Calculated properties

EAM (force field) run on Fe9Mo3Co2 [Amm2] finished: polycrystalline shear wave velocity = 3.079 km/s, Debye temperature from elastic constants = 444.1 K
LDA run on (100) Ag2CuSnSe4 surface [I-42m], 8.5 Å slab (remark: doubtful: it includes the strain energy of another functional's geometry) finished: specific surface energy = 0.7 J m-2
rSCAN run on (100) Cs2PdH4 surface [P42/mnm], 15.3 Å slab finished: ionization energy = 4.2 eV
HSE06 run on LaZnSi [P-6m2], Li on the Zn site (LiZn), substituted fraction x = 1/8 finished: DOS within ~0.4 eV of EF = 0.510 states/eV per atom
PBEsol run on (11-20) LaRuCo2 surface [R3m], 6.2 Å slab finished: magnetic moment = 0.6 μB per atom
r2SCAN run on CaIrAl6 [P4/mmm] finished: D_calc = 4.255 g/cm^3, nearest-neighbor distance averaged over all atoms = 2.614 Å, unit-cell parameter a = 4.216 Å, c-axis lattice parameter = 8.656 Å, mean interatomic distance between aluminum and its 5 nearest neighbouring atoms = 2.648 Å
r2SCAN run on Mo6IrCu [Pm-3], neutral antisite Mo on the Ir sublattice (MoIr), 32-atom simulation cell finished: DOS within ~0.4 eV of EF = 0.905 states/eV per atom
EAM (force field) run on CoNi3Cu2 [P3m1] finished: shear modulus (VRH average) = 72.37 GPa, Hill Young's modulus EH = 187.2 GPa, C11 = 276.4 GPa, C12 = 104.1 GPa, C13 = 78.46 GPa, C33 = 282.4 GPa
r2SCAN run on Ti2GaN [P63/mmc], Mo substituting for Ti, 1 in 16 finished: DOS within ~0.4 eV of EF = 0.421 states/eV per atom
r2SCAN+D3(BJ) run on Zr4C2NO [R-3m], neutral vacant N site (VN), relative to the pure elements, supercell of 32 atoms finished: energy of formation = 3.5 eV
PBEsol run on Fe2Al3Si [Fd-3m], In substituting for Fe, 1 in 8 finished: substitution energy = 3.5 eV
PBEsol run on Ti3NiS6 [R-3] finished: mean atomic volume = 16 Å^3/atom [experiment: volume = 16.95 Å³/atom (diffraction)]